Simulation summary

Calculations on Mg$_{6}$AgSn (P4/mmm) with SevenNet-l3i5 (machine-learned potential) (remark: without LO-TO splitting) yield a top zone-centre optical mode of 226 1/cm.
With LMBJ, we obtain for AlGa$_{3}$SnSb$_{2}$Te (Cm) a harmonic average of the effective mass of holes over crystal directions of 0.239 m_0.
Calculations on Mg$_{2}$GaSi (Amm2) (uniaxially strained by -0.75% along [100]) with TM yield an average volume per atom of 19 Å^3/atom.
With HSE06, we obtain for KRbTl$_{2}$O$_{2}$ (Cm) a computed band gap of 1.9 eV.
With DSH, we obtain for InGaZnO$_{4}$ (R3m) (external pressure of 16 GPa) a computed band gap of 4.6 eV. Experimentally, InGaZnO4 (R-3m) at ambient pressure has a band gap of 3.27 eV (powder, optical gap).
Calculations on MgCdVO$_{4}$ (Cm) with r²SCAN+D3(BJ) yield a formation energy per atom of -2.2 eV/atom.
With PBEsol, we obtain for SrRuPb$_{2}$O$_{6}$ (R$\bar{3}$) an elastic modulus C$_{13}$ of 56.29 GPa, an elastic modulus C$_{33}$ of 128.4 GPa, an elastic modulus C$_{44}$ of 36.50 GPa, a highest spin moment of any atom of 0.864 μB, a ν$_{H}$ of 0.334 and a polycrystalline longitudinal sound velocity of 4.091 km s⁻¹.
Calculations on HgZnS2 (Pmn21) with DD-RSH-CAM yield a computed band gap of 1.8 eV.
With WC, we obtain for fluorite CaF$_{2}$ (uniaxially strained by -0.75% along [110]) an average volume per atom of 13 Å^3/atom. When unstrained CaF2 (Fm-3m) is measured, the volume is 13.59 Å³/atom (298 K, diffraction).
Calculations on Rb$_{5}$InC$_{2}$O$_{6}$F$_{2}$ (Pm) with HSE06 yield a computed smallest direct gap of 4.603 eV.
With HSE06, we obtain for Li$_{3}$Te (Pm$\bar{3}$m) an average DOS within approximately ±0.2 eV of the Fermi level of 0.136 states/eV per atom.
With r2SCAN, we obtain for Mg$_{3}$Zn$_{3}$SiO$_{8}$ (C2/m) an average Si-site bond length (6 nearest neighbors) of 1.815 Å.